With DFT (r2SCAN), we obtain for Cr2Ni3Ir3 [Fmmm] a theoretical VBM–CBM gap of 0.00 eV.
Calculations on Cr2OSBr2 [Pmmn] (under 1 GPa) with PBE0 yield a theoretical VBM–CBM gap of 2.88 eV.
With optB88-vdW, we obtain for Ti2Ta2W2C3 [C2/m] a theoretical VBM–CBM gap of 0.00 eV.
Calculations on C8H20Cu2I2N4S4 [P-1] (at 2 GPa) with vdW-DF-cx yield a theoretical VBM–CBM gap of 2.00 eV.
When unstrained Ti (hexagonal) is measured, the band gap is 0 eV (a metal, no gap). With WC, we obtain for ω-titanium (uniaxially strained by -0.5% along [0001]) a theoretical VBM–CBM gap of 0.00 eV.
With N12, we obtain for Ca2CoTeO6 [P21/c] (spins ferromagnetic) a theoretical VBM–CBM gap of 0.35 eV.
Calculations on HfTiPtS6 [P3m1] with HSEsol yield a theoretical VBM–CBM gap of 0.88 eV.
Calculations on Pd5Cu4 [I4/mmm] ((100) in-plane biaxial strain of +2%) with HSE12s yield a theoretical VBM–CBM gap of 0.00 eV.
Calculations on VMo8 [I4/mmm] (+2.4% biaxial strain in the (001) plane) with DFT-PBEsol yield a theoretical VBM–CBM gap of 0.00 eV.
Calculations on Al2TaPO8 [Cmmm] (under 6 GPa) with hybrid DFT (HSE06) yield a theoretical VBM–CBM gap of 3.18 eV.
Calculations on SrRu2GeAs [Fmm2] (I4mm ordering) with rSCAN yield a theoretical VBM–CBM gap of 0.00 eV.
Calculations on ScIn2SiSe2 [C2/c] (at 1 GPa) with SOGGA11 yield a theoretical VBM–CBM gap of 0.00 eV.
Calculations on CO (carbon monoxide) [Pnma] (under 0.5 GPa) with HSE06+D3 yield a theoretical VBM–CBM gap of 7.30 eV.
With GW (G₀W₀@PBE), we obtain for AgCd2InSe4 [I-42m] a theoretical VBM–CBM gap of 0.83 eV.
Calculations on Ta5Rh [Cmmm] (uniaxially strained by +1% along [100]) with HSE03 yield a theoretical VBM–CBM gap of 0.00 eV.
Calculations on AgNi3Sn3 [Cm] with hybrid DFT (HSE06) yield a theoretical VBM–CBM gap of 0.00 eV.
In experiments on unstrained CdS (wurtzite, P63mc), the band gap is 2.42 eV (at Γ). Calculations on hexagonal cadmium monosulfide (sheared by +3% between the [0001] and [11-20] axes) with sX-LDA yield a theoretical VBM–CBM gap of 1.72 eV.
Calculations on Na2SnBrI3 [I4mm] (under 1.5 GPa) with hybrid DFT (HSE06) yield a theoretical VBM–CBM gap of 0.97 eV.
Calculations on Pb2TiO4 [I4/mmm] (at 12 GPa) with evGW0@PBEsol yield a theoretical VBM–CBM gap of 2.05 eV.
Calculations on Ca3In4O9 [R32] with DFT (r2SCAN) yield a theoretical VBM–CBM gap of 2.27 eV.
With HISS, we obtain for TiCoNi2Ge2 [P4mm] a theoretical VBM–CBM gap of 0.00 eV.
Calculations on CaMgSb [I4/mmm] (uniaxially strained by -3% along [001]) with r²SCAN+rVV10 yield a theoretical VBM–CBM gap of 0.00 eV.
Experimentally, MnSi (P213) has a band gap of 0 eV (a metal, no gap). Calculations on MnSi [Pm-3m] with optB88-vdW yield a theoretical VBM–CBM gap of 0.00 eV.
Calculations on La7YO12 [Pm] (under 3 GPa) with TPSS yield a theoretical VBM–CBM gap of 2.38 eV.
Calculations on C8H6Se2 [P21/c] (at 4 GPa) with B1WC yield a theoretical VBM–CBM gap of 3.06 eV.
Experimentally, unstrained Al2SiO5 (kyanite, P-1) has a band gap of 9.4 eV (300 K, normal-incidence specular reflectance). Calculations on kyanite (Al2SiO5) ((001) in-plane biaxial strain of +2%) with SCAN (remark: doubtful: a label or description may not fit the structure that was computed) yield a theoretical VBM–CBM gap of 6.31 eV.
With HSEsol, we obtain for Cs3MoO3Cl3 [R3] a theoretical VBM–CBM gap of 4.70 eV.
Calculations on FeIr2 [P2_1/m] with PBEsol+DMFT yield a theoretical VBM–CBM gap of 0.00 eV.
Calculations on Zn4PbGeO8 [C2/m] with WC yield a theoretical VBM–CBM gap of 0.55 eV.
With hybrid DFT (HSE06), we obtain for RbLi2BrCl2 [Immm] (-1.6% uniaxial strain along [010]) a theoretical VBM–CBM gap of 6.14 eV.
Experiment gives unstrained PbSnO3 (Fd-3m) a band gap of 2.8 eV (powder, UV-vis diffuse reflectance). With LAK, we obtain for PbSnO3 (lead metastannate) [I4/mcm] (ε_biax = +1.5% in the (001) plane, all other strains zero) a theoretical VBM–CBM gap of 2.39 eV.
Calculations on Mg4Cd3Se5Te2 [R3m] with hybrid DFT (HSE06) yield a theoretical VBM–CBM gap of 0.00 eV.